We ran GGA-PBEsol on neutral interstitial Ge in orthorhombic ordered Ge₀.₁Si₀.₉ (Imm2) (supercell size: 30 atoms) and found that its maximum atomic displacement in the host lattice is 1.458 Å. When NaCl-type SnSe(1 1 0) (14.7 Å thick) is calculated with WC, the workfunction is 4.09 eV. Measurements on SnSe (Pnma) find a work function of 3.9 eV. When neutral interstitial O in low cristobalite (SiO₂) (24-atom supercell, O-rich conditions) is calculated with SevenNet-l3i5 (machine-learned potential), the E_form is 2.08 eV. We ran TPSS on monoclinic ordered In₀.₅Ga₀.₅Sb₀.₅As₀.₅ (Pm) (remark: doubtful: it includes the strain energy of another functional's geometry) and found that its formation energy referenced to the R3m phases of InGaSb₂ and InGaAs₂ is 25.22 meV per atom. When Ge substituting for As (site 4 of 6) in In5AlAs6 (P1) (1 in 12) is calculated with GGA-PBE, the substitution energy is 1.27 eV. When Zr incorporated on the Lu sublattice in tetragonal LuCu₅ (I4̄m2) (-2% (001) epitaxial strain, dopant fraction 1/4) is calculated with GGA-PBE, the density of states within about 0.4 eV of the Fermi energy is 0.447 states/eV per atom. We ran GGA-PBEsol on neutral antisite Ni on the Co sublattice in tetragonal CoNi₃ (I4/mmm) (supercell size: 32 atoms) and found that its density of states within about 0.4 eV of the Fermi energy is 1.337 states/eV per atom, its spin polarization near the Fermi level is -65.73 %, its total spin moment m_s of the cell is 27.37 Bohr magnetons and its largest atomic spin magnetic moment is 1.732 Bohr magnetons. When L10 NiPt(1 1 0) (7.7 Å thick) is calculated with SevenNet-l3i5 (machine-learned potential), the specific surface energy is 1.93 J m⁻². When rhombohedral MnBi₂Te₄ (R3̄m) is calculated with PBE+D3(BJ), the largest atomic spin magnetic moment is 4.170 Bohr magnetons. In experiments on it, the ordered moment is 4.04 μB (for Mn, 10 K, neutron powder diffraction). We ran r²SCAN on a nanosheet of rhombohedral ZrCl (R3̄m) (2L) and found that its workfunction is 3.78 eV. We ran optB86b-vdW on a nanosheet of orthorhombic ordered GeS₀.₅Se₀.₅ (Pmc2₁) (1-layer slab) (remark: doubtful: it includes the strain energy of another functional's geometry) and found that its cleaving energy is 0.52 J m⁻². When trigonal AgGaO₂(112̄0) (P3m1) (4.8 Å thick) is calculated with MACE-MPA-0 (machine-learned potential) (remark: doubtful: the cells may differ in a second way, such as a distortion that only some of them made, so their differences needn't come from the stated change), the specific surface energy is 0.13 J m⁻². We ran LDA on B1 PbSe(0 0 1) (9.2 Å thick) and found that its IP is 4.72 eV. When hcp Rh(112̄0) (8.2 Å thick) is calculated with GGA-PBEsol, the workfunction is 4.67 eV. When Rh (Fm-3m) is measured, the work function is 4.65 eV (mean of literature values, surface cleanliness less certain). When a neutral H interstitial in MgZn5Se3Te3 (P3m1) (36-atom cell) is calculated with PBE+D3 (remark: doubtful), the total spin moment m_s of the cell is 0.000 Bohr magnetons and the largest atomic spin magnetic moment is 0.000 Bohr magnetons. We ran PBE+D3(BJ) on a nanosheet of trigonal HfTe₂ (P3̄m1) (3L) and found that its average nearest-neighbor distance is 2.873 Å, its vertical height h between the lowest and highest atoms is 16.82 Å and its average interlayer distance d is 6.609 Å. When trigonal ScCu₂InO₄ (P3̄m1) is calculated with LDA, the bulk modulus B is 154 GPa. We ran LDA on orthorhombic TiPtSi₂(1 0 0) (Pmn2₁) (4.0 Å thick) and found that its density of states within about 0.2 eV of the Fermi energy is 0.576 states/eV per atom. We ran HSE06@PBE on rhombohedral PbCdSeTe (R3m) (at a (0001) biaxial strain of +3%, indices referred to the ordered structure's axes) and found that its calculated largest gap near E_F is 0.464 eV and its calculated HOMO-LUMO gap is 0.464 eV. When zinc-blende GaSb(1 1 0) (10.8 Å thick) is calculated with LDA (remark: doubtful: it includes the strain energy of another functional's geometry), the specific surface energy is 0.65 J m⁻². We ran HSE on tetragonal Ti₂CoIrSb₂ (P4̄m2) and found that its calculated band gap is 1.11 eV. When tetragonal Lu₂Pd₂In(1 0 0) (P4/mbm) (3.8 Å thick) is calculated with r²SCAN, the average nearest-neighbor distance is 2.728 Å, the slab thickness d between the centres of the outermost atoms is 2.338 Å and the minimum nearest-neighbour distance is 2.713 Å. We ran revPBE on a slab model of the (101̄0) surface of TaN (≈7-Å-thick layer) and found that its workfunction is 4.20 eV. When Ta substituting for Hf in BaHfAl4 (F-43m) (1 in 4) is calculated with GGA-PBE, the density of states within about 0.4 eV of the Fermi energy is 0.589 states/eV per atom.